Simulation summary

formula & space group & method & atomic volume [A^3/atom] & observed \\
\hline
Ta2MnB2 & P4/mbm & DFT (r2SCAN) & 11.2 & - \\
WMoN$_{4}$ & P2$_{1}$, no. 4 & DFT (r2SCAN) & 10.2 & - \\
SrScO & P2/m, no. 10 & DFT (r2SCAN) & 27.8 & - \\
Ti$_{2}$Si$_{5}$ & P$\bar{4}$m2, no. 115 & DFT (r2SCAN) & 15.0 & - \\
In3Al2N5 & P3 & DFT (r2SCAN) & 13.5 & - \\
BaMg$_{5}$Bi$_{4}$ & P$\bar{3}$m1, no. 164 & r²SCAN+rVV10 & 30.6 & - \\
ReSi$_{2}$O$_{6}$ & P$\bar{3}$1m, no. 162 & DFT (r2SCAN) & 8.9 & - \\
RuSnSi$_{2}$As$_{5}$ & Pca2$_{1}$, no. 29 & r²SCAN+rVV10 & 20.4 & - \\
Fe$_{2}$SeS$_{2}$ & R$\bar{3}$m, no. 166 & r²SCAN+rVV10 & 18.5 & - \\
sulphur & I222, no. 23 & rev-vdW-DF2 & 26.6 & S (Fddd): volume 25.76 Å³/atom (298 K, diffraction) \\
Ta$_{11}$Au$_{2}$C$_{9}$ & R$\bar{3}$m, no. 166 & DFT (r2SCAN) & 12.4 & - \\
Mg$_{5}$Se$_{3}$ & P4/mmm, no. 123 & r²SCAN+rVV10 & 21.0 & - \\
HgAlSiSb$_{3}$ & Pm, no. 6 & r²SCAN+rVV10 & 27.9 & - \\
Ni$_{2}$TaSi & Imm2, no. 44 & DFT (r2SCAN) & 12.5 & - \\
LaAlZrO$_{5}$ & P2$_{1}$/c, no. 14 & DFT (r2SCAN) & 13.7 & - \\
Mn3Cu3GaGe & Amm2 & DFT (r2SCAN) & 13.4 & - \\